Computed values

According to DFT-r2SCAN, Hf3AlC2 MAX phase has a shear modulus μ of 131 GPa and an E of 311 GPa.
According to DFT-r2SCAN, LaGdRhTe3 in Cmcm has a volume of 28.4 Å^3/atom.
According to DFT-r2SCAN, La2Cu2Cd in P4/mbm, No. 127 has a volume of 24.1 Å^3/atom.
At the r²SCAN+rVV10 level, Ag2ReCl6 in R-3, No. 148 shows a volume of 22.5 Å^3/atom. Measurements on Ag2ReCl6 (R-3) find a volume of 23.19 Å³/atom (293 K, diffraction).
According to DFT-r2SCAN, Ti2O in Pnnm, No. 58 has a volume of 12.0 Å^3/atom.
According to r²SCAN+rVV10, Cs2Co2O5 in Cmce, No. 64 has a volume of 19.4 Å^3/atom.
According to DFT-PBE, KPb2 in P6_3/mmc, No. 194 has a D_calc of 6.84 g/cm^3, a formation energy with respect to competing phases of -11 meV/atom, an E_coh of 2.44 eV per atom and a total DOS at the Fermi energy of 0.42 per eV per atom.
At the r²SCAN+rVV10 level, LaI3 in Cmcm, No. 63 shows a D_calc of 5.52 g/cm^3, a formation energy with respect to competing phases of -187 meV/atom and an E_coh of 3.92 eV per atom. Experimentally, LaI3 (Cmcm) has a density of 5.6 g/cm³ (orthorhombic, 298 K) and a cohesive energy of 3.67 eV per atom (heats of formation).